{"compound": "La3Pt4In7", "space_group": "C2/m, monoclinic", "method": "r²SCAN, from the optical spectrum", "Drude plasma frequency [eV]": 3.15}
{"compound": "GaS", "space_group": "R-3m, rhombohedral", "method": "r2SCAN", "high-frequency dielectric constant ε∞ (r2SCAN)": 5.87, "measured": "GaS (beta, hexagonal layered, P63/mmc): electronic permittivity = 6.54 (single crystal, in the basal plane, 300 K, refractive index dispersion from transmission and reflection)"}
{"compound": "Zn2NI", "space_group": "Pnma, orthorhombic", "system": "temperature: 300", "method": "PBEsol", "c-axis lattice thermal conductivity at 300 K (BTE, PBEsol) [W/(m K)]": 1.32}
{"compound": "Mg3CdSe4", "space_group": "Pmn21", "system": "(230) surface", "method": "r2SCAN", "surface formation energy [J m-2]": 0.46}
{"compound": "ordered Cd0.2Zn0.8Se", "space_group": "I-4m2, tetragonal", "method": "r²SCAN+rVV10", "phonon thermal conductivity κph in the direction where it is highest, from the Boltzmann equation with r2SCAN at 300 K [W/(m K)]": 8.13}
{"compound": "BeCdSi2As4", "space_group": "I-4, tetragonal", "method": "ensemble Monte Carlo (on r²SCAN's valleys corrected by HSE06)", "electron peak velocity v_peak [10⁷ cm/s]": 0.702, "field strength at which the electron drift velocity rises to 90% of its maximum [kV/cm]": 41, "MC-simulated electron mobility μn along the applied field [cm²/Vs]": 360, "mean electron energy ⟨E⟩ (F = 100 kV/cm) [eV]": 0.154, "mean electron velocity over the first 50 nm of travel (E = 100 kV/cm) [10⁷ cm/s]": 0.80, "electron drift velocity at 100 kV/cm [10⁷ cm/s]": 0.69}
{"compound": "calcium ferrite-type NaTi2O4", "method": "r²SCAN+DMFT at 600 K with no U on the anions, paramagnetic", "DMFT energy of the lowest plasmon for the most conductive or the average polarisation [eV]": 1.76}
{"compound": "Ag2AuF", "space_group": "R3m, rhombohedral", "method": "r2SCAN", "bulk modulus K [GPa]": 112}
{"compound": "ordered Cd0.8Zn0.2S", "space_group": "R3m, rhombohedral", "method": "r2SCAN", "D_calc [g/cm3]": 4.64, "energy relative to competing phases [meV atom⁻¹]": 24, "atomization energy per atom [eV/atom]": 2.86}
{"compound": "MnNi6As", "space_group": "P4/mmm, tetragonal", "method": "G0W0@PBEsol", "electron lifetime at 2 eV (G0W0 on PBEsol) [fs]": 4.1, "electron IMFP at 2 eV from PBEsol-based G0W0 [nm]": 1.8, "electron IMFP at 5 eV from PBEsol-based G0W0 [nm]": 1.0, "τh at 2 eV (G₀W₀, PBEsol starting point) [fs]": 1.9, "hole inelastic mean free path at 2 eV (G0W0 on top of PBEsol) [nm]": 0.2, "majority-to-minority electron IMFP ratio λ↑/λ↓ at 2 eV from G₀W₀ with a PBEsol starting point": 5.0}
{"compound": "Sr2RuN2", "space_group": "I4/mmm, tetragonal", "method": "r2SCAN", "ΔEf [eV/atom]": -0.61}
{"compound": "BiTiNbO6", "space_group": "Pna2_1, orthorhombic", "method": "G0W0@r²SCAN (with r²SCAN's spin-orbit coupling added)", "calculated smallest direct gap from G0W0 with spin-orbit coupling [eV]": 3.79, "calculated G₀W₀+SOC gap difference Eg(direct) − Eg(fundamental) [eV]": 0.05}
{"compound": "Na2PdS2", "space_group": "Cmc2_1, orthorhombic", "method": "HSE06+D3", "ΔEf [eV/atom]": -1.03}
{"compound": "ilmenite-type MgGeO3", "method": "r²SCAN+rVV10", "calculated lowest direct bandgap [eV]": 5.01, "measured": "MgGeO3 (Pbca): optical gap = 5.68 eV (polycrystal, 295 K, diffuse reflectance)"}
{"compound": "CuCdSeI", "space_group": "Pna21", "method": "r²SCAN+rVV10", "pressure dependence of the mean index of refraction d⟨n⟩/dP [10⁻³ per GPa]": 2.84, "largest stress-optical coefficient [per TPa]": 51.4, "maximum acousto-optical figure of merit n⁶p²/(ρv³) for longitudinal sound waves [10⁻¹⁵ s³/kg]": 14.16, "largest Brillouin scattering figure of merit n⁷p²/ρv [10⁻⁹ m² s/kg]": 418.8}
{"compound": "Pd5Al2", "space_group": "Ibam", "method": "r2SCAN", "ΔEf [eV/atom]": -0.69}